Compound & Space group & System & Theory & Remark & Result & measured \\
\hline
LaGaSe2 (lanthanum gallium selenide) & #26 & - & GGA-PBEsol & - & theoretical largest spacing between adjacent energy levels near the Fermi level 0.372 eV; theoretical energy gap between occupied and unoccupied states 0.372 eV & - \\
CuAlSTe & #24 & cobalt dopant on an aluminum site (Co_Al), 1 out of 8 & HSE & - & theoretical largest spacing between adjacent energy levels near the Fermi level 1.098 eV; theoretical energy gap between occupied and unoccupied states 0.000 eV; net magnetic moment of the simulation cell (spin only) 2 μ_B; largest local spin magnetic moment μ_spin 2.415 μ_B & - \\
Cd7S5Se2 & #119 & neutral sulfur vacancy (V_S) (site 2 of 3), supercell of 28 atoms & HSE & - & theoretical largest spacing between adjacent energy levels near the Fermi level 1.459 eV; theoretical energy gap between occupied and unoccupied states 1.459 eV & - \\
Mg3Hg2ZnTe6 (magnesium mercury zinc telluride) & #156 & selenium dopant on a tellurium site (Se_Te) (next to 4 Hg), 1 out of 18 & PBE0 & - & theoretical largest spacing between adjacent energy levels near the Fermi level 1.639 eV; theoretical energy gap between occupied and unoccupied states 1.639 eV & - \\
GaAl6NP6 & Cm & - & PBEsol+D3(BJ) & - & theoretical largest spacing between adjacent energy levels near the Fermi level 0.902 eV; theoretical energy gap between occupied and unoccupied states 0.902 eV & - \\
Al6Ge5 (aluminum germanide) & #167 & magnesium dopant on a germanium site (Mg_Ge) (4-fold site), 1 out of 20 & mBEEF & - & theoretical largest spacing between adjacent energy levels near the Fermi level 0.301 eV; theoretical energy gap between occupied and unoccupied states 0.000 eV & - \\
In2GaAlP4 & Pc & - & PBEsol+D3(BJ) & - & theoretical largest spacing between adjacent energy levels near the Fermi level 1.222 eV; theoretical energy gap between occupied and unoccupied states 1.222 eV & Al0.25Ga0.25In0.5P (alloy, F-43m): band gap = 2.25 eV (disordered alloy, at direct-indirect crossover composition) \\
Cs2Cd2SPo2 & #12 & - & HSE & - & theoretical largest spacing between adjacent energy levels near the Fermi level 1.745 eV; theoretical energy gap between occupied and unoccupied states 1.745 eV & - \\
Ba5Co5O14 & P-3m1 & S substituting for O (site 1 of 3), 1 in 14 & r²SCAN & - & theoretical largest spacing between adjacent energy levels near the Fermi level 0.278 eV & - \\
α-cadmium diphosphide & - & iron dopant on a phosphorus site (Fe_P) (site 1 of 2), 1 out of 16 & evGW0@r2SCAN & - & theoretical largest spacing between adjacent energy levels near the Fermi level 1.353 eV; theoretical energy gap between occupied and unoccupied states 1.353 eV & undoped CdP2 (phase not stated): band gap = 1.93 eV (approximate) \\
Al7P5As2 & R3m & neutral As vacancy (site 1 of 2), 56-atom cell & vdW-DF-cx & doubtful: the moment doesn't fit the electron count, so bands are partly filled on this k-mesh & theoretical largest spacing between adjacent energy levels near the Fermi level 0.372 eV; theoretical energy gap between occupied and unoccupied states 0.000 eV & - \\
2H-silver aluminum oxide & - & - & DD-r2SCANH & - & theoretical largest spacing between adjacent energy levels near the Fermi level 3.384 eV; theoretical energy gap between occupied and unoccupied states 3.384 eV & AgAlO2 (orthorhombic β, Pna21): band gap = 2.95 eV \\
Rb5H3Cl2 & #12 & - & GGA-PBEsol & - & theoretical largest spacing between adjacent energy levels near the Fermi level 2.974 eV; theoretical energy gap between occupied and unoccupied states 2.974 eV & - \\
Ba2ZrSnO6 (barium zirconium tin oxide) & #123 & neutral native tin interstitial (Sn_i), supercell of 30 atoms & DSH & - & theoretical largest spacing between adjacent energy levels near the Fermi level 4.129 eV; theoretical energy gap between occupied and unoccupied states 4.129 eV & undoped BaZr0.5Sn0.5O3 (alloy, Pm-3m): band gap = 4.2 eV (UV-vis diffuse reflectance at room temperature) \\
Ba2SiSe4 & #11 & tin dopant on a silicon site (Sn_Si), 1 out of 4 & DD-RSH-CAM & - & theoretical largest spacing between adjacent energy levels near the Fermi level 3.467 eV; theoretical energy gap between occupied and unoccupied states 3.467 eV & - \\
Ga3Al3PAs5 & #6 & neutral gallium vacancy (V_Ga) (next to 3 As and 1 P), supercell of 24 atoms & HSE & doubtful: the moment doesn't fit the electron count, so bands are partly filled on this k-mesh & theoretical largest spacing between adjacent energy levels near the Fermi level 1.070 eV; theoretical energy gap between occupied and unoccupied states 0.000 eV; net magnetic moment of the simulation cell (spin only) 1.5 μ_B; largest local spin magnetic moment μ_spin 0.319 μ_B & - \\
Mg3V2O8 & Cmce & W substituting for Mg (site 1 of 2), 1 in 6 & HSE & - & theoretical largest spacing between adjacent energy levels near the Fermi level 1.992 eV; theoretical energy gap between occupied and unoccupied states 0.121 eV; net magnetic moment of the simulation cell (spin only) 4 μ_B & undoped Mg3V2O8 (Cmce): optical gap = 3.85 eV (fundamental absorption boundary, optical absorption) \\
BaCu2Te2 (barium copper telluride) & #62 & - & GGA-PBEsol & - & theoretical largest spacing between adjacent energy levels near the Fermi level 0.429 eV; theoretical energy gap between occupied and unoccupied states 0.429 eV & - \\
Ba3SrNb2O9 & P-3m1 & Sc substituting for Nb, 1 in 4 & HSE & - & theoretical largest spacing between adjacent energy levels near the Fermi level 2.030 eV; theoretical energy gap between occupied and unoccupied states 1.654 eV; net magnetic moment of the simulation cell (spin only) 2 μ_B; largest local spin magnetic moment μ_spin 0.564 μ_B & - \\
rock-salt yttrium mononitride & #225 & palladium dopant on an yttrium site (Pd_Y), 1 out of 16 & HSE & doubtful: a hybrid seldom loses a moment, so this one has probably kept a false state from its start & theoretical largest spacing between adjacent energy levels near the Fermi level 0.575 eV; theoretical energy gap between occupied and unoccupied states 0.000 eV; net magnetic moment of the simulation cell (spin only) 0.000 μ_B; largest local spin magnetic moment μ_spin 0.000 μ_B & undoped YN (Fm-3m): band gap = 1.5 eV \\
wolframite-type gallium tantalate & - & zirconium dopant on a gallium site (Zr_Ga), 1 out of 4 & HSE & - & theoretical largest spacing between adjacent energy levels near the Fermi level 4.710 eV; theoretical energy gap between occupied and unoccupied states 0.000 eV & undoped GaTaO4 (P2/c): band gap = 4.61 eV (powder, diffuse reflectance) \\
Mo2SSe2Te & R3m & - & HISS & - & theoretical largest spacing between adjacent energy levels near the Fermi level 0.750 eV; theoretical energy gap between occupied and unoccupied states 0.750 eV & - \\
4H-tin(IV) sulfide & - & cadmium dopant on a tin site (Cd_Sn), 1 out of 18 & HSE06+D3(BJ) & - & theoretical largest spacing between adjacent energy levels near the Fermi level 1.174 eV; theoretical energy gap between occupied and unoccupied states 0.361 eV; net magnetic moment of the simulation cell (spin only) 2 μ_B; largest local spin magnetic moment μ_spin 0.247 μ_B & undoped SnS2 (4-layer polytype, P63mc): band gap = 2.22 eV (optical absorption) \\
In2Ga2PAs3 & #38 & titanium dopant on an indium site (Ti_In), 1 out of 8 & HSE & - & theoretical largest spacing between adjacent energy levels near the Fermi level 1.096 eV; theoretical energy gap between occupied and unoccupied states 1.096 eV; net magnetic moment of the simulation cell (spin only) 1 μ_B; largest local spin magnetic moment μ_spin 0.873 μ_B & - \\